[DFT (PBE)] Al3GaIn4Se12 in R3, neutral vacancy on the In sublattice (VIn) (site 1 of 4), 40-atom cell (remark: doubtful: the moment doesn't fit the electron count, so bands are partly filled on this k-mesh): theoretical HOMO-LUMO gap = 0.000 eV
[DFT (PBEsol)] PbSSe2Sn2 in P-3m1: mean atomic volume = 25.9 Å^3/atom
[DFT (PBE)] KFe2As2 in I4/mmm: DOS within ~0.2 eV of E_F = 0.828 states/eV per atom, degree of spin polarisation around E_F = -64.73 %, maximum spin magnetic moment on a single atom = 0.962 μB
[PET-OMat-S (machine-learned potential)] Ag2AlMg in Fm-3m, substitutional Pd on the Ag site (PdAg), 1 in 16: substitutional energy = -1.39 eV
[PBE+D3(BJ)] SiSSe, Bi substituting for Se in a sheet, 1 in 12: theoretical maximum gap around the Fermi energy = 0.569 eV, theoretical HOMO-LUMO gap = 0.000 eV
[DFT (PBE)] NbPdSi in Pnma, (001) facet, 7.5 Å film: theoretical bandgap energy = 0.00 eV
[r²SCAN+rVV10] I-Cu2S4W, atomically thin sheet, 1 layer: theoretical bandgap energy = 1.77 eV [measured: Cu2S4W (I-42m): optical gap 2.1 eV (roughly, at an unstated temperature, by diffuse reflectance, on a powder)]
[PBE+D3] BiSbSeTe2 in Cm, (010) facet, 4.2 Å film (remark: doubtful: it includes the strain energy of another functional's geometry): surface energy σ = 0.46 J m-2
[PET-OMat-S (machine-learned potential)] LuBiV2O8 in I-4: shear modulus (VRH average) = 52.21 GPa, modulus of elasticity (Hill average) = 139.1 GPa, Γ-point frequency of the computational cell's topmost phonon branch = 794.6 cm-1, energy of mixing ΔE_mix (reference states: LuVO4 and BiVO4, both in space group I41/a) = 8.767 meV atom⁻¹, polycrystalline Poisson's ratio ν (Hill average) = 0.332, longitudinal wave velocity of the polycrystalline aggregate = 5.497 km s⁻¹
[DFT (PBE)] Al7Ca2GaO14 in P1: m_e* = 0.43 m₀
[DFT-LDA] NbRu2Al in Fm-3m, (110) surface, 4.3 Å film: surface energy σ = 2.77 J m-2
[DFT (PBEsol)] C3HfTa2 in Immm: DOS within ~0.2 eV of E_F = 0.276 states/eV per atom
[DFT (PBEsol)] AsCs2H4O8P in Pm: m_e* = 0.64 m₀
[DFT (PBEsol)] SSe2Te2Zn5 in R3m, (11-20) facet, 4.1 Å film: average nearest-neighbour interatomic distance = 2.388 Å, geometric slab thickness excluding atomic radii = 2.871 Å, shortest interatomic distance d_min = 2.237 Å
[DFT (PBE)] Ag, (111) surface slab, about 10 Å thick: DOS within ~0.2 eV of E_F = 0.299 states/eV per atom
[r2SCAN meta-GGA] CHfN2Ti2 in I4/mmm, substitutional B on the N site (BN), 1 in 10: DOS within ~0.4 eV of E_F = 0.314 states/eV per atom
[PBEsol+U] F6Li2Mn in P4_2/mnm: maximum spin magnetic moment on a single atom = 2.878 μB
[DFT (PBE)] B27-BTi, (001) facet, 9.1 Å film: work function = 3.68 eV
[PET-OMat-S (machine-learned potential)] Al5AsGaN4P in P3: compression modulus = 125 GPa
[rSCAN] hexagonal NbSi2: DOS within ~0.4 eV of E_F = 0.306 states/eV per atom
[DFT (PBEsol)] NiSi2 in Fm-3m, (111) facet, 9.4 Å film: DOS within ~0.2 eV of E_F = 0.322 states/eV per atom
[DFT-LDA] Cl2KNa in R-3m, (11-20) facet, 10.6 Å film: electron affinity = 2.08 eV
[PBE+D3(BJ)] AlB2N3 in I-4m2 (remark: doubtful: it includes the strain energy of another functional's geometry): E_f = -1.08 eV/atom
[PBE+D3(BJ)] Ag2Cl5Na3 in Immm: m_e* = 0.36 m₀